Computed values

K2TiSi3O9 in R3
functional: r2SCAN
bulk modulus: 50 GPa

Fe7 Ni5 in P4/mmm, #123
functional: r2SCAN
modulus of rigidity (G): 37 GPa
Young's modulus E: 103 GPa

ScRhSi2 in Pnma
functional: r2SCAN
theoretical density: 5.61 g/cc
decomposition energy (negative if stable): -33 meV atom⁻¹
cohesive energy (E$_{coh}$): 5.65 eV per atom
electronic DOS g(E$_{F}$): 0.17 per eV per atom
expt.: density 5.62 g/cm³ (ordered YZn3 type, from lattice constants, X-ray diffraction)

copper germanium sulfide (Cu$_{2}$GeS$_{3}$) in Imm2, #44
functional: HSE06
calculated minimum vertical gap between the valence and conduction bands: 0.65 eV
bandgap calculated with spin–orbit coupling (SOC): 0.65 eV
expt.: Cu2GeS3 (Cc): band gap 1.59 eV (exciton photoluminescence)

Ca1 Sn1 (100) surface in Cmcm, #63
functional: r2SCAN
r²SCAN adsorption energy of H: -0.91 eV

C1 N4 Zr5 in R$\bar{3}$m, #166
functional: r2SCAN
enthalpy of formation: -1.77 eV per atom

O4 Pd1 Sb1 in I4$_{1}$md, #109
functional: r2SCAN
theoretical density: 6.99 g/cc
decomposition energy (negative if stable): -2 meV atom⁻¹
cohesive energy (E$_{coh}$): 4.05 eV per atom
electronic DOS g(E$_{F}$): 0.12 per eV per atom

Cs2 Mo9 Te10 in R$\bar{3}$, #148
functional: r2SCAN
V/N: 29.6 Å³/atom

Hf3 N1 in R$\bar{3}$c, #167
functional: r2SCAN
V/N: 17.3 Å³/atom

Cu4 Rb1 Se3 in P4/mmm, #123
functional: r2SCAN
theoretical density: 5.94 g/cc
decomposition energy (negative if stable): 12 meV atom⁻¹
cohesive energy (E$_{coh}$): 3.44 eV per atom
electronic DOS g(E$_{F}$): 0.39 per eV per atom

Ge1 Te1 Tm2 in R$\bar{3}$m, #166
functional: r2SCAN
theoretical density: 8.46 g/cc
decomposition energy (negative if stable): -42 meV atom⁻¹
electronic DOS g(E$_{F}$): 0.10 per eV per atom

cubic sodium tetraselenophosphate
functional: r²SCAN+rVV10
magnetization M: 0.00 μB/atom

Au2 In4 La1 in Pnma, #62, v$_{La}^{0}$ defect, La-rich growth conditions
functional: r2SCAN
E$_{f}$: 2.42 eV

Ba1 In1 Pd1 (100) surface in Pbcm, #57
functional: r2SCAN
electron work function: 1.92 eV

Sb4Se3 in R-3m
functional: r²SCAN+D4
V/N: 28.7 Å³/atom

Pt4 Si1 (001) surface in P4/nmm, #129
functional: r2SCAN
surface formation energy: 1.84 J/m²

Sc9 Te2 in Cmc2$_{1}$, #36
functional: a learned potential, on slabs that it relaxed and DFT didn't
⟨γ⟩_Wulff (MLIP-relaxed slabs, not DFT-relaxed): 1.30 J/m²
Wulff area fraction of the main facet family from slabs relaxed with a machine-learning potential but not with DFT: 19 %
flatness of the equilibrium crystal shape from slabs relaxed with a machine-learning potential rather than DFT: 1.11
Wulff shape elongation (MLIP-relaxed slabs, no DFT relaxation): 1.05
Wulff shape sphericity (MLIP-relaxed slabs, no DFT relaxation): 0.96

La3 Pt1 Sn1 in Pnma, #62
functional: r²SCAN+rVV10
remark: the magnetic order is undecided
magnetization M: 0.16 μB/atom

Hf1 O4 Sn1 in P2/c, #13
functional: r²SCAN+rVV10
average surface energy of the equilibrium crystal shape: 1.70 J/m²
dominant facet family's share of the equilibrium crystal shape (ECS) area: 28 %
flatness of the minimum-surface-energy crystal shape: 1.067
elongation of the Wulff shape: 1.06
Wulff shape sphericity Ψ: 0.94
formation energy E$_{f}$ of 5 nm NPs: -2.713 eV per atom

Bi24 Cu1 Sb7 Te48 in Cm, #8
functional: r²SCAN+rVV10
enthalpy of formation: -0.17 eV per atom

ilmenite lithium niobate
functional: derived from HSE06, and from the study of self-trapping (r²SCAN, with the carrier's self-interaction removed), with any spin-orbit correction
calculated band gap (including any spin-orbit correction) minus the self-trapped hole level depth: 3.34 eV

CsGaS$_{2}$-mC16 in C2/c, #15, gap: HSE06, wavelength: 589, thickness: 500
functional: r²SCAN with independent particles and HSE06's gap, where absorption reaches 1 per μm
absorption onset (α = 1 μm⁻¹): 4.54 eV

Dy2 Ge2 Ru1 in C2/m, #12
functional: r2SCAN
modulus of rigidity (G): 57 GPa
Young's modulus E: 145 GPa

wurtzite-stannite copper cadmium tin selenide, v$_{Se}^{0}$ defect
functional: r2SCAN
vacancy-induced change in total magnetic moment: 0.00 Bohr magnetons

MgCl$_{2}$·H$_{2}$O in Pnma, #62
functional: r²SCAN+U, scaled to measurement
Mn²⁺ emission energy (r2SCAN+U): 1.83 eV

Cu5FeO8 in P-1
functional: r²SCAN+U
modulus of rigidity (G): 46 GPa
Young's modulus E: 123 GPa

Pt3 Si2 in Cmcm, #63, C$_{i}$ defect
functional: r2SCAN
volume change on inserting one C atom: 11.7 Å³
difference in total cell magnetic moment (with minus without one interstitial C atom): 0.00 Bohr magnetons

Ag16 Cu8 P7 S32 Sb1 in I$\bar{4}$, #82
functional: r²SCANh
enthalpy of formation: -0.32 eV per atom

Ba2Zn3Ge5 in Ibam
functional: r2SCAN
modulus of rigidity (G): 24 GPa
Young's modulus E: 62 GPa

CdZn7O8 in Cm, (001) surface, another cut
functional: r2SCAN
surface formation energy: 1.09 J/m²

Ca1 Cu2 O4 in I4$_{1}$/a, #88
functional: HSE06
n-type Fermi surface complexity factor N$_{v}$*K* from HSE06: 1
HSE06 electron effective mass along the lightest direction: 1.80 m_0
HSE06 electron effective mass along the heaviest direction: 3.18 m_0
min[E$_{CB2}$(k) − E$_{CB1}$(k)] for k near the CBM (HSE06): 0.80 eV
assured HSE06 conduction-band complexity factor: 1
assured DOS mass m$_{d}$* for electrons from HSE06: 2.14 m_0

Zr6CN2 in C2/m
functional: r2SCAN
average surface energy of the equilibrium crystal shape: 1.884 J/m²
dominant facet family's share of the equilibrium crystal shape (ECS) area: 46 %
flatness of the minimum-surface-energy crystal shape: 1.07
elongation of the Wulff shape: 1.02
Wulff shape sphericity Ψ: 0.89
formation energy E$_{f}$ of 5 nm NPs: -0.864 eV per atom